[r²SCAN+U] NaCa3FeO5 (C2/m, #12): volume = 12.6 Å³ per atom
[r²SCAN+U] Li2Fe4O7 (P2_1, #4): volume = 12.4 Å³ per atom
[r²SCAN+U] Cs3VI2Br3 (Cmcm, #63): volume = 42.2 Å³ per atom
[DFT-PBE] TaHS2 (P3m1): volume = 16.0 Å³ per atom
[r²SCANh] disodium metasilicate (Cmc2_1, #36): volume = 12.7 Å³ per atom [measured: volume 12.58 Å³/atom (diffraction)]
[DFT-PBE] La2Ni2O5 (P4_2/m, #84): volume = 13.4 Å³ per atom
[r²SCANh] BeAl2SeS3 (Pnma): volume = 19.7 Å³ per atom
[rev-vdW-DF2] aluminum fluoride oxide (Pmmn, #59): volume = 10.2 Å³ per atom
[DFT (r2SCAN)] Ba5Te3F4 (P4/mmm): volume = 28.9 Å³ per atom
[DFT (r2SCAN)] CoNi3Ge3Sb (Pm): volume = 14.3 Å³ per atom
[r²SCAN+rVV10] dichlorobis(hydrazine)manganese(II) (C2/m, #12): volume = 9.6 Å³ per atom [measured: volume 10.02 Å³/atom (diffraction)]
[r²SCAN+rVV10] K2Na2PdSe3 (Cmcm, #63): volume = 27.4 Å³ per atom